Computed values

crystal & symmetry & system & functional & remark & result & experiment \\
\hline
SiO$_2$ & P3$_2$21 & under 9 GPa & non-SCC DFTB (tight binding) & - & cell volume per atom 10.3 Å³/atom & SiO2 (P3221) at ambient pressure: volume = 12.57 Å³/atom (diffraction) \\
CdNi2O4 & Fd-3m & spins alternating (001) planes & WC & doubtful: it includes the strain energy of another functional's geometry & relative energy E$_{rel}$ (FM-initialized state taken as zero) 5.53 meV per Ni atom & - \\
FeAu2Ni & P4/mmm & - & DFT (LDA) & not the ground state; doubtful: it includes the strain energy of another functional's geometry & ΔE$_f$ 0.20 eV per atom & - \\
layered hexagonal AlN & P6$_3$/mmc & (10-10) biaxial strain, ε = +1.5% & rev-vdW-DF2 & - & cell volume per atom 10.1 Å³/atom & unstrained AlN (P63mc): volume = 10.43 Å³/atom (diffraction) \\
Pd2GeSi & Pmn21 & - & PW91 & - & mean density of states in a window of roughly ±0.2 eV centred on E$_F$ 0.262 states/eV per atom & - \\
YLuSi2O7 & C2/m & - & DFT-HSE06 & - & computed electronic band gap 6.56 eV & - \\
V2N & I41/amd & - & revPBE & - & mean density of states in a window of roughly ±0.2 eV centred on E$_F$ 0.883 states/eV per atom & - \\
Mg$_2$ScNi & P6$_3$cm & - & DFT-PBE & - & magnetic moment per atom 0.00 μB per atom & - \\
Al2PAs & R3m & - & HSE06@PBE & - & computed E$_g$^dir 2.881 eV & - \\
Co$_3$Ni$_2$Ag & P-3m1 & at the lattice parameters of Co$_3$Ni$_2$Cu & PW91 & - & mean density of states in a window of roughly ±0.2 eV centred on E$_F$ 1.069 states/eV per atom; spin polarization P close to the Fermi level -69.77 %; maximum site-projected spin moment 1.705 μ_B & - \\
ZnAl & Fd-3m & - & DFT-PBEsol & - & D$_{calc}$ 4.817 g/cm3; a 6.339 angstrom; mean distance d$_{avg}$ of the 8 nearest atoms from the Zn site 2.745 angstrom & - \\
Ag$_4$ClI$_3$ & P3m1 & +2% strain applied along the [11-20] axis & DFT (LDA) & - & cell volume per atom 28.0 Å³/atom & - \\
CdHgZn$_2$S$_4$ & Cm & - & MACE-MPA-0 (machine-learned potential) & - & cell volume per atom 23.3 Å³/atom & - \\
B2 WMo & - & - & PBE+SOC & - & mean density of states in a window of roughly ±0.2 eV centred on E$_F$ 0.540 states/eV per atom; average v$_F$ 5.853 10⁵ m/s & - \\
BaVS$_3$ & P6$_3$/mmc & at the lattice parameters of BaZrS$_3$ & HSE06+D3(BJ) & - & magnetic moment per atom 0.20 μB per atom & - \\
orthorhombic ZnSiN$_2$ & - & +2.25% shear deformation between [010] and [001] & HSE06@PBE & - & computed electronic band gap 4.62 eV & - \\